compound; space group; case; functional; remark; formation enthalpy [eV atom⁻¹]; experiment
TaWC; P3m1; -; PBE; doubtful: it includes the strain energy of another functional's geometry; -0.4; -
VWMoSi₆; Fmm2; -; PET-MAD-S 1.6 (machine-learned potential); -; -0.4; -
Sn₂Pb₃Si₃; Pm; -; PBE; -; 0.3; -
TaNbMoWAs₈; Cm; -; PBEsol; -; -0.4; -
potassium hexafluorozirconate; C2/c; -; PBEsol; doubtful; -3.4; -
Ga₂LuScO₆; Cm; -; r2SCAN; doubtful: it includes the strain energy of another functional's geometry; -2.9; -
Sc2AlInN4; Cmmm; -; optB88-vdW; -; -1.5; -
CdIn; P4/nmm; -; PW91; -; 0.0; -
In₄AsN₂Sb; Pmm2; -; PBE; -; 0.2; -
CaHfIrZn; F-43m; -; PET-OMat-S (machine-learned potential); -; -0.3; -
M'-yttrium tantalate; P2/c; -; MACE-MPA-0 (machine-learned potential); -; -3.4; formation enthalpy = -2067 kJ/mol (M' monoclinic, powder, 298 K, oxide melt solution calorimetry with literature oxide enthalpies)
Li₄Cl₃Br; C2/m; -; PET-OMat-S (machine-learned potential); -; -1.9; -
AlBN₂; Pmc2₁; -; AM05; -; -1.3; -
Sb₃AsO₆; P2₁; -; rSCAN; doubtful: it includes the strain energy of another functional's geometry; -1.4; -
W₂MoReSe₇S; -; two-dimensional crystal; PBEsol; -; -0.5; -
CeHf₃O₈; Pm-3m; -; PBE; -; -3.4; -
Bi2Sb2S3Te3; Cm; -; PET-OMat-S+D3(BJ) (machine-learned potential); -; -0.2; -
Ti₃Ni₃Cd₂Si; Amm2; -; WC; doubtful: it includes the strain energy of another functional's geometry; -0.3; -
InGa3O6; R3; -; LDA; doubtful: it includes the strain energy of another functional's geometry; -2.1; -
Nb₂As₃P; C2/m; -; PBE; -; -0.6; -
AgInI₂; I4/mcm; -; WC; -; -0.4; -
HgIrO₃; Cmcm; -; MACE-MPA-0 (machine-learned potential); -; -0.6; -
ferroelectric lithium niobate; R3c; -; PBE; doubtful: it includes the strain energy of another functional's geometry; -2.6; formation enthalpy = -2.782 eV/atom (rhombohedral, powder, 298 K, oxide melt solution calorimetry with thermochemical cycle)
barium disilicide; P6/mmm; -; PBEsol; -; -0.4; BaSi2 (Pnma): formation enthalpy = -36.6 kcal/mol (298 K)
SrLa; P-6m2; -; PBEsol; -; 0.2; -
Al7GaTe4Se4; R3m; -; LDA; doubtful: it includes the strain energy of another functional's geometry; -0.5; -
ZnCdNi₄O₈; F-43m; -; WC; doubtful: it includes the strain energy of another functional's geometry; -1.0; -
ScGe₂SbTe₅; P3m1; -; r2SCAN; doubtful: it includes the strain energy of another functional's geometry; -0.4; -
In₃Ga₂N₂As₃; Cm; -; LAK; doubtful: it includes the strain energy of another functional's geometry; -0.2; -
Au3Cd2; C2/m; -; PW91; -; -0.2; -
Sc₂Sb₂Se₃Te₃; Pm; -; revTPSS; doubtful: it includes the strain energy of another functional's geometry; -0.8; -
LiNbO3-type lithium tantalate; -; -; PBE; doubtful: it includes the strain energy of another functional's geometry; -2.7; formation enthalpy = -2.9418 eV/atom (hexagonal, 298 K)